compound, symmetry, case, method, result, experimental value
BaAl4, I4/mmm, -, r²SCAN, lattice parameter along the a axis 4.559 angstrom; lattice constant c 11.33 angstrom, "a = 4.57, c = 11.25 Å (Al4Ba type)"
Zn₂Cd₃S₃Se₂, "Cm, #8", -, GGA-PBEsol, lattice parameter along the a axis 13.36 angstrom; lattice constant b 4.045 angstrom; lattice constant c 9.985 angstrom, -
Cd₄MgSSe₄, "Imm2, #44", "As_Se (site 2 of 4), with 12.5% arsenic", GGA-PBEsol, lattice parameter along the a axis 4.190 angstrom; lattice constant b 4.194 angstrom; lattice constant c 30.68 angstrom; average of the 4 shortest interatomic distances from the doping site 2.595 angstrom; lattice volume change on a per-atom basis -0.263 %, -
Ta3NbO10, Amm2, -, GGA-PBEsol, lattice parameter along the a axis 7.141 angstrom; lattice constant b 7.149 angstrom; lattice constant c 9.481 angstrom, -
chalcopyrite copper gallium selenide, -, -, GGA-PBEsol, lattice parameter along the a axis 5.575 angstrom; lattice constant c 11.08 angstrom, "a = 5.61 Å (chalcopyrite, 300 K)"
Bi₂K, "I4₁/amd, #141", "Sr_K, +3.6% equibiaxial strain parallel to (001), Sr doping level 25%", GGA-PBEsol, lattice parameter along the a axis 6.922 angstrom, -
TiSb₂ (titanium diantimonide), "I4/mcm, #140", -, GGA-PBEsol, lattice parameter along the a axis 6.638 angstrom; lattice constant c 5.707 angstrom; calculated density 7.696 g/cc; average nearest-neighbour interatomic distance 2.865 angstrom; smallest interatomic separation 2.854 angstrom, "a = 6.666, c = 5.817 Å (CuAl2 type)"
TaTiSi₄, "P2/c, #13", -, GGA-PBEsol, lattice parameter along the a axis 4.765 angstrom; lattice constant b 8.574 angstrom; lattice constant c 4.766 angstrom; calculated density 6.699 g/cc; average nearest-neighbour interatomic distance 2.525 angstrom; angle between the a and c axes of the conventional cell 119.7 °, -
Ti4VCN4, R3m, "O substituting for N (site 3 of 4), 8.33% O", GGA-PBE, lattice parameter along the a axis 3.005 angstrom; lattice constant c 36.83 angstrom; average of the 6 shortest interatomic distances from the doping site 2.241 angstrom; lattice volume change on a per-atom basis 0.795 %, -
ε-indium monoselenide, -, "Ge_In (site 2 of 2), (0001)-oriented, in-plane biaxial strain of +1.5%, 1 of 16 sites doped", PBE+D3(BJ), lattice parameter along the a axis 4.085 angstrom; lattice constant c 16.28 angstrom; average of the 4 shortest interatomic distances from the doping site 2.620 angstrom; lattice volume change on a per-atom basis -0.493 %, -
Y₅Si₃, "P6₃/mcm, #193", -, r²SCAN, lattice parameter along the a axis 8.454 angstrom; lattice constant c 6.398 angstrom, a = 8.42 Å
ZnMg₅O₆, "Cmmm, #65", "Cu_Mg (site 3 of 3), 1 in every 20 substituted", GGA-PBEsol, lattice parameter along the a axis 4.210 angstrom; lattice constant b 12.61 angstrom; lattice constant c 4.255 angstrom; average of the 6 shortest interatomic distances from the doping site 2.130 angstrom; lattice volume change on a per-atom basis 0.081 %, -
Ba2SrTi3O9, Pm, "N substituting for O (site 1 of 9), 11.1% N", GGA-PBE, lattice parameter along the a axis 3.971 angstrom; lattice constant b 3.922 angstrom; lattice constant c 13.08 angstrom; mean nearest-neighbor distance d_NN of the dopant site 2.021 angstrom; lattice volume change on a per-atom basis 3.822 %, -
SnPbI₄, "P2/m, #10", -, PBE+D3(BJ), lattice parameter along the a axis 6.964 angstrom; lattice constant b 4.509 angstrom; lattice constant c 7.812 angstrom; calculated density 5.642 g/cc; average nearest-neighbour interatomic distance 3.197 angstrom; angle between the a and c axes of the conventional cell 90.00 °, -
Sc₂YN₃, "Immm, #71", -, GGA-PBEsol, lattice parameter along the a axis 3.247 angstrom; lattice constant b 4.625 angstrom; lattice constant c 9.766 angstrom; calculated density 5.001 g/cc; average nearest-neighbour interatomic distance 2.253 angstrom; smallest interatomic separation 2.224 angstrom, -
Nb₂CN, "C2/m, #12", -, GGA-PBE, lattice parameter along the a axis 13.72 angstrom; lattice constant b 3.155 angstrom; lattice constant c 6.325 angstrom; calculated density 7.921 g/cc; average nearest-neighbour interatomic distance 2.187 angstrom; angle between the a and c axes of the conventional cell 103.3 °, -
cubic perovskite potassium trifluorozincate, -, "Cd_Zn, 1 in every 8 substituted", GGA-PBE, lattice parameter along the a axis 4.166 angstrom; average of the 6 shortest interatomic distances from the doping site 2.213 angstrom; lattice volume change on a per-atom basis 2.835 %, -
TaP (tantalum phosphide), "I4₁md, #109", -, GGA-PBEsol, lattice parameter along the a axis 3.313 angstrom; lattice constant c 11.30 angstrom; calculated density 11.35 g/cc; average nearest-neighbour interatomic distance 2.514 angstrom; avg. distance from Ta to its 6 NNs 2.519 angstrom, "a = 3.318, c = 11.339 Å (295 K, powder X-ray diffraction), density = 11.143 g/cm³ (X-ray)"
GaTiCl₆, -, freestanding sheet, GGA-PBE, lattice parameter along the a axis 6.273 angstrom; out-of-plane distance between the outermost atoms 2.748 angstrom, -
Zn₃MgO₄, "Pm, #6", -, GGA-PBEsol, lattice parameter along the a axis 5.186 angstrom; lattice constant b 3.252 angstrom; lattice constant c 5.603 angstrom, -
cubic vanadium monoxide, -, "Sn_V, 1 in every 16 substituted", GGA-PBEsol, lattice parameter along the a axis 4.263 angstrom; average of the 6 shortest interatomic distances from the doping site 2.331 angstrom; lattice volume change on a per-atom basis 5.262 %, -
Nb₂AsP, "Imm2, #44", -, GGA-PBEsol, lattice parameter along the a axis 3.355 angstrom; lattice constant b 3.402 angstrom; lattice constant c 11.44 angstrom; calculated density 7.418 g/cc; average nearest-neighbour interatomic distance 2.541 angstrom; smallest interatomic separation 2.515 angstrom, -
Sn₂TiZrS₈, "P3m1, #156", "P_S (site 8 of 8), with 4.17% phosphorus", PBE+D3(BJ), lattice parameter along the a axis 3.593 angstrom; lattice constant c 22.53 angstrom; average of the 3 shortest interatomic distances from the doping site 2.469 angstrom; lattice volume change on a per-atom basis -1.030 %, -
GaIn3As4, R3m, "Sb substituting for As (site 3 of 4), 1 in 16", GGA-PBE, lattice parameter along the a axis 4.322 angstrom; lattice constant c 42.34 angstrom; average of the 4 shortest interatomic distances from the doping site 2.736 angstrom; lattice volume change on a per-atom basis 1.343 %, -